cubic ordered Na0.75Li0.25Br (space group P-43m) by MACE-MPA-0 (machine-learned potential) -> bulk modulus K 15 GPa
trigonal AlGa2P3 (space group P3m1) by DFT-PBE -> bulk modulus K 78 GPa
Si4GeSn3 (space group P2) by GFN1-xTB (tight binding) -> bulk modulus K 69 GPa
tetragonal MnCr2B2 (space group P4/mbm) by MACE-MPA-0 (machine-learned potential) (remark: not the ground state) -> bulk modulus K 266 GPa
TaMoO4 (space group P21/c) by MACE-MPA-0 (machine-learned potential) -> bulk modulus K 227 GPa
rhombohedral Cs2Rb2PI (space group R-3m) by PET-MAD-S 1.6 (machine-learned potential) -> bulk modulus K 8 GPa
cubic TaBaO3 (space group Pm-3m) by DFT (LDA) -> bulk modulus K 211 GPa
cubic nickelous oxide by PET-OMat-S (machine-learned potential) (remark: not the ground state) -> bulk modulus K 178 GPa [measured: bulk modulus 196 GPa (NaCl type)]
RuCo2IrSi8 (space group R3m) by PET-OMat-S (machine-learned potential) -> bulk modulus K 154 GPa
cubic RePb2LiO6 (space group Fm-3m) by DFT-r2SCAN -> bulk modulus K 108 GPa
monoclinic Zr2SbAs3S12 (space group Pm) by PET-MAD-S 1.6 (machine-learned potential) -> bulk modulus K 16 GPa
δ-tantalum(III) nitride (space group Fm-3m) by DFT-PBE -> bulk modulus K 332 GPa [measured: TaN (P-6m2): bulk modulus 369 GPa (powder, synchrotron XRD in a diamond anvil cell to 41 GPa)]
Mg4SnSiO8 (space group P2/m) by rigid-ion Morse (force field) -> bulk modulus K 157 GPa
Nb2SiAs (space group P63/mmc) by MACE-MPA-0 (machine-learned potential) -> bulk modulus K 152 GPa
cubic titanium monoarsenide (space group Fm-3m) by DFT-PBEsol -> bulk modulus K 128 GPa
trigonal GeSSe (space group P3m1) by PET-OMAD-S+D3(BJ) (machine-learned potential) -> bulk modulus K 48 GPa
cubic wolfram (space group Im-3m) by DFT (LDA) -> bulk modulus K 337 GPa [measured: bulk modulus 300 GPa (single crystal, from single-crystal elastic constants)]
FeAu2Ni (space group P4/mmm) by MACE-MPA-0 (machine-learned potential) (remark: not the ground state) -> bulk modulus K 155 GPa
rhombohedral PbCaF4 (space group R-3m) by PET-MAD-S 1.6 (machine-learned potential) -> bulk modulus K 78 GPa
rhombohedral ZrMg2GeO6 (space group R3) by rigid-ion Morse (force field) -> bulk modulus K 163 GPa
BaZrO2 (space group R3m) by SevenNet-0 (machine-learned potential) -> bulk modulus K 85 GPa
orthorhombic In3PAs2 (space group Imm2) by r2SCAN+D3(BJ) -> bulk modulus K 63 GPa
Si (space group Ia-3) by DFT-PBE -> bulk modulus K 82 GPa [measured: bulk modulus 117 GPa (Si-III (bc8), pressure derivative fixed at 5, compression)]
cubic barium metastannate (space group Pm-3m), on the lattice of BaFeO3 by DFT-r2SCAN -> bulk modulus K 299 GPa [measured: BaSnO3 (cubic perovskite, Pm-3m): bulk modulus 176 GPa (powder, 300 K, high-pressure synchrotron x-ray diffraction)]